Simulation summary

We ran HSE06@PBE on diniobium pentoxide (Nb2O5) in No. 59 and found that its calculated minimum direct band gap is 4.791 eV. Experiment gives Nb2O5 (orthorhombic T-phase, Pbam) a band gap of 3.42 eV (powder, UV-vis spectroscopy). We ran PBE on RuZrCaSrO6 in No. 82 and found that its D(E) averaged from about 0.4 eV below to about 0.4 eV above EF is 0.284 states/eV per atom, its spin polarization near EF is -73.63 % and its maximum local spin moment is 1.414 μB. When the (001) surface of niningerite (magnesium monosulfide) (5.2 Å thick film) is calculated with MS2, the calculated minimum direct band gap is 4.076 eV. We ran PET-OMat-S (machine-learned potential) on a substitutional Cu impurity at the Ni site in NiCoSi4 in No. 123 (sublattice concentration 1/4) and found that its substitution energy E_sub is 1.50 eV. We ran PBEsol on the (110) surface of Ni2GeSi in Pmm2 (4.5 Å film) and found that its mean nearest-neighbour distance is 2.327 angstrom, its slab thickness d between the centres of the outermost atoms is 2.608 angstrom and its shortest nearest-neighbor distance is 2.292 angstrom. When SnCSi6 in No. 160 is calculated with PBEsol, the formation energy from the elements is 0.27 eV/atom. When SrCu2Ga in R-3m is calculated with PET-MAD-S 1.6 (machine-learned potential), the V/N is 20.7 Å^3/atom. Experimentally, it has a volume of 20.96 Å³/atom (diffraction). When the (010) surface of TiHfN2 in No. 12 (7.7 Å thick film) is calculated with LDA, the D(E) averaged from about 0.2 eV below to about 0.2 eV above EF is 0.553 states/eV per atom. We ran PBEsol on Mg2Zn3S5 in R3m and found that its unit-cell edge length a is 3.860 angstrom, its c-axis length is 47.65 angstrom, its density is 3.282 g/cm³, its mean nearest-neighbour distance is 2.349 angstrom and its shortest nearest-neighbor distance is 2.318 angstrom. When the (100) surface of CrTiO4 in No. 65 (6.4 Å thick film) is calculated with PBEsol, the WF is 6.12 eV. We ran r2SCAN on the (11-20) surface of In2AsP in No. 156 (6.3 Å thick film) and found that its surface energy is 0.61 J/m2. When a neutral interstitial H atom in fluorite-type Ga2Au (24-atom simulation cell) is calculated with r2SCAN, the maximum displacement of a host atom from its unrelaxed position is 0.325 angstrom. We ran PBE on Ga substituting for Zn (site 3 of 5) in Zn5S3Se2 in Cm (20% Ga) and found that its unit-cell edge length a is 13.21 angstrom, its cell parameter along the b axis is 4.074 angstrom, its c-axis length is 9.669 angstrom, its ⟨dNN⟩ (dopant site, 4-fold coordination) is 2.488 angstrom and its relative change in mean atomic volume is 5.022 %. We ran PET-OMAD-S (machine-learned potential) on W2VTiN2 in No. 44 and found that its incompressibility is 263 GPa. When a neutral N vacancy (next to 3 Ge) in Ge3Si3N8 in No. 146 (28-atom simulation cell) is calculated with LDA (remark: doubtful), the net magnetic moment of the simulation cell (spin only) is 0.001 μB and the maximum local spin moment is 0.000 μB. We ran PET-OMat-S (machine-learned potential) on NbMoS3 in P21/m and found that its V/N is 17.5 Å^3/atom. When Ga3As2PO12 in No. 5 is calculated with PBEsol (remark: doubtful), the direction-averaged hole mass mh (harmonic mean) is 5.705 m₀. We ran SevenNet-l3i5 (machine-learned potential) on a neutral C vacancy in Ti3CN2 in I4/mmm (30-atom cell, from the pure elements) and found that its formation energy is 0.99 eV. When Be6TeSe5 in No. 8 is calculated with GFN1-xTB (tight binding), the V/N is 17.8 Å^3/atom. When Fe2AlLaO6 in No. 155 is calculated with r2SCAN, the calculated energy gap is 0.00 eV. We ran PBEsol on the (100) surface of SnNiCu2 in No. 59 (8.6 Å thick film) and found that its D(E) averaged from about 0.2 eV below to about 0.2 eV above EF is 0.491 states/eV per atom. We ran PBEsol on the (010) surface of MgSb2 in No. 11 (4.0 Å thick film) and found that its WF is 4.26 eV. We ran PBE on the (010) surface of Ga in Cmce (15.3 Å film) (remark: doubtful: it includes the strain energy of another functional's geometry) and found that its surface energy is 0.79 J/m2. Experiment gives Ga (Cmce) a mean surface energy of 0.77 J/m² (293 K). When the (100) surface of Al2NiTa in No. 119 (7.5 Å thick film) is calculated with revPBE, the D(E) averaged from about 0.2 eV below to about 0.2 eV above EF is 0.763 states/eV per atom.